Computed values

According to PET-MAD-S 1.6 (machine-learned potential), LaSn2 in P-3m1 (remark: doubtful: it relaxed to a cell whose proportions differ from the given one's by over 8%) has a cell volume per atom of 30.2 Å3/atom. At the r²SCAN level, trigonal CsNaHgF6 in P312 shows a cell volume per atom of 21.0 Å3/atom. At the TM level, tetragonal W2MoAl in P4_2/mmc shows a cell volume per atom of 15.2 Å3/atom. Measurements on Mg2Si (Fm-3m) find a volume of 21.34 Å³/atom (diffraction). According to PET-MAD-S 1.6 (machine-learned potential), Mg2Si in P-62m has a cell volume per atom of 19.4 Å3/atom. In the lab, Bi2Pd (I4/mmm) shows a volume of 24.46 Å³/atom (diffraction). At the HSE06 level, tetragonal Bi2Pd in I4/mmm shows a cell volume per atom of 24.7 Å3/atom. According to LDA, trigonal BaCaCu2Zn2 in P-3m1 has a cell volume per atom of 21.2 Å3/atom. At the PBEsol level, Mg3HgTe4 in P-43m (at 6 GPa) shows a cell volume per atom of 29.7 Å3/atom. According to r²SCAN, AgCr2BiF8 in I422 has a cell volume per atom of 14.0 Å3/atom.